| Formula | Symmetry | System | Method | Remark | Result | observed |
|---|---|---|---|---|---|---|
| ZrTaC2 | R-3m, #166 | - | vdW-DF2 | - | ΔHf -0.84 eV per atom | - |
| ScPbPBr2 | P-6m2, #187 | under 4.5 GPa | r2SCAN+rVV10 | without LO-TO splitting | highest-frequency Γ mode without LO–TO splitting 449 cm^-1 | - |
| ZrTaPdZn | P4mm, #99 | - | DFT-PBEsol | - | ΔHf -0.17 eV per atom | - |
| Ta5AlSiC3 | R3m, #160 | - | SevenNet-l3i5 (machine-learned potential) | - | ΔHf -0.59 eV per atom | - |
| Ga3AlAsP2Sb | Pm, #6 | - | GFN1-xTB (tight binding) | - | relative energy vs. Pmm2 ordering 1.045 meV per atom | - |
| fluorite-type CoSi2 | - | - | GFN1-xTB (tight binding) | - | V/N 13.7 Å3/atom | volume 12.87 Å³/atom (diffraction) |
| Al3Ta3As8 | P-6, #174 | - | r2SCAN+rVV10 | - | density of states within about 0.4 eV of the Fermi energy 0.318 states/eV per atom | - |
| Zr3Ge3N8 | R-3m | - | DFT-PBE | - | ΔHf -0.55 eV per atom | - |
| hexagonal YAlO3 | P63/mmc | - | optB88-vdW | - | V/N 11.9 Å3/atom | volume 12.34 Å³/atom (diffraction) |
| Y2Sc2Al3N7 | R-3m, #166 | +3.6% biaxial strain parallel to (0001) | DFT-PBE | - | strain energy 37.40 meV per atom; avg. in-plane stress (+ = tension) 14.24 GPa | - |
| Sr2InTaO6 | C2/m, #12 | +2% biaxial strain parallel to (100) | DFT-PBE | - | d_max from Sr to its first coordination shell 2.664 Å; perpendicular strain ε⊥ along the (100) normal -1.406 % | - |
| HfSiC2 | P63mc, #186 | +0.8% biaxial strain parallel to (0001) | HSE06@PBE | - | theoretical minimum vertical band gap 1.931 eV | - |